With r²SCAN0, we obtain for cubic CsNaSiF$_6$ [F-43m, no. 216] a magnetization M of 0.00 μ_B/atom. Calculations on monoclinic MnNb$_4$N$_5$ [Cm, no. 8] with r²SCAN yield a max. atomic moment of 3.36 Bohr magnetons, a saturation magnetisation μ_0M_s of 0.00 T, a spin polarization ratio at the Fermi energy (absolute value) of 0.0 % and an energy gain of the FM state over the most stable alternative spin configuration of -69 meV per magnetic atom. With r²SCAN, we obtain for monoclinic Pb$_2$MgTeO$_6$ [C2/m, no. 12] an electronic contribution to the dielectric constant from r2SCAN of 5.06. Calculations on V4RhPtB4 [Pmmm] with r²SCAN yield a ρ of 8.89 g/cm^3, an energy relative to competing phases of 78 meV atom⁻¹, an atomization energy per atom of 6.17 eV/atom and a N(E$_F$) of 0.72 per eV per atom. Calculations on Th2Sn [P63/mmc] with r²SCAN yield a ρ of 10.70 g/cm^3, an atomization energy per atom of 5.50 eV/atom and a N(E$_F$) of 0.52 per eV per atom. Calculations on Cs2FeAuCl6 [I4/mmm] with the learned potential PET-OMATPES, at its own relaxed structure and not DFT's yield a V$_0$ (MLIP-relaxed structure) of 29.21 Å^3/atom, a formation energy ΔE$_f$ with structures relaxed and evaluated by a machine-learned interatomic potential of -1.427 eV/atom and a ΔE$_{MLIP}$ vs. competing phases (all phases MLIP-relaxed) of 71 meV atom⁻¹. With r²SCAN+rVV10, we obtain for monoclinic KAuI$_3$ [P2$_1$/c, no. 14] (no spin) a cell volume per atom of 37.8 Å^3/atom. Experiment gives KAuI3 (P21/c) a volume of 39.01 Å³/atom (diffraction). With GGA-PBE, we obtain for cubic nickel (Ni) [Fm-3m, no. 225] a magnetization M of 0.64 μ_B/atom. When it is measured, the saturation moment per atom is 0.605 μB (0 K, absolute saturation).